DFT results

DFT-HSE06 run on CdPbSe2 [R-3m] finished: calculated smallest direct gap = 1.314 eV
DD-PBE0 run on SnGeSeTe [P21/m], -1% uniaxial strain along [010] (remark: doubtful: the step to a band edge, which was taken from another method's bands, may not hold here) finished: calculated smallest direct gap = 0.698 eV
optB86b-vdW+U run on Zn3BeO4 [I-42m], at 7.5 GPa finished: calculated smallest direct gap = 2.303 eV
DFT-HSE06 run on strontium orthosilicate (Sr2SiO4) [I4/mmm] finished: calculated smallest direct gap = 6.272 eV
DFT-PBEsol run on Ge4SSeTe2 [R3m], -1.5% biaxial strain in the (0001) plane, other dimensions held finished: calculated smallest direct gap = 0.355 eV
DFT-HSE06 run on GaAl3O6 [Pc], -1% uniaxial strain along [010] finished: calculated smallest direct gap = 6.405 eV [lab value: GaAl3O6 (alloy, R-3c): band gap = 7.88 eV (film, XPS energy-loss onset)]
HSE06+D3(BJ) run on GeSiC2 [P-6m2], +1% uniaxial strain along [11-20], other dimensions held finished: calculated smallest direct gap = 2.293 eV, energy relative to the unstrained cell = 2.265 meV/atom, uniaxial stress, positive in tension = 5.200 GPa
AK13 run on AgCuMgSnTe4 [I-4], -1% uniaxial strain along [001] finished: calculated smallest direct gap = 0.649 eV
B3LYP+SOC run on yttrium pyrogermanate (Y2Ge2O7) [C2/m] finished: calculated smallest direct gap = 6.207 eV
evGW@r2SCAN run on TiZr2HfO8 [P-42m], +0.5% biaxial strain in the (100) plane finished: calculated smallest direct gap = 6.174 eV
DFT-PBEsol run on SrTe2 [C2/c] finished: calculated smallest direct gap = 0.280 eV
HSE12+SOC run on YLi2O6I [R-3], at 4 GPa finished: calculated smallest direct gap = 5.867 eV
TASK run on CdHgZnSe3 [Imm2] finished: calculated smallest direct gap = 1.207 eV
MGGAC run on NaRbTeSe [P3m1] finished: calculated smallest direct gap = 1.873 eV
evGW0@r2SCAN run on Ruddlesden-Popper barium orthostannate finished: calculated smallest direct gap = 5.161 eV
GW (G0W0 from r2SCAN) run on SnSi5C6 [P31m] finished: calculated smallest direct gap = 3.260 eV
DFT-r2SCAN run on double perovskite strontium aluminum niobate, +0.5% biaxial strain in the (110) plane finished: calculated smallest direct gap = 3.450 eV
DD-RSH-CAM run on KCaScF6 [P-6] finished: calculated smallest direct gap = 13.08 eV
revM06 run on silver zinc phosphate (AgZnPO4) [I-4], +1.6% biaxial strain in the (001) plane, other dimensions held finished: calculated smallest direct gap = 6.369 eV, energy relative to the unstrained cell = 3.505 meV/atom, mean in-plane stress, positive in tension = 2.636 GPa
r2SCAN0 run on AuLuTe2 [R-3m] finished: calculated smallest direct gap = 3.104 eV
DFT-HSE06 run on Al2PSb [R3m] finished: calculated smallest direct gap = 1.211 eV
DFT-HSE06 run on CdMgSSe [P3m1] finished: calculated smallest direct gap = 2.758 eV
HSE06+D3(BJ) run on ZrSSe [P3m1] finished: calculated smallest direct gap = 1.519 eV
DFT-HSE06 run on Hf2N2Te [Immm] finished: calculated smallest direct gap = 1.619 eV